γ-CuBr by LDA => compression modulus 64 GPa; vs lab value: bulk modulus = 36.6 GPa (powder, high-pressure neutron diffraction)
LaVO4 [P2_1/c] by PBE => lattice constant a 6.761 angstrom, unit-cell edge length b 7.343 angstrom, c-axis lattice parameter 8.454 angstrom, interaxial angle β 125.49 degrees; vs lab value: b = 7.276, c = 6.724 Å (monoclinic monazite, 300 K, P21/n setting, powder XRD, on the paper's own axes)
karelianite (V2O3) by rVV10 => spin magnetic moment μ_S on the vanadium atom 1.16 μB; vs lab value: ordered moment = 1.2 μB (for V)
rock-salt YbS [Fm-3m] by r2SCAN => lattice constant a 5.558 angstrom; vs lab value: a = 5.696 Å (cubic)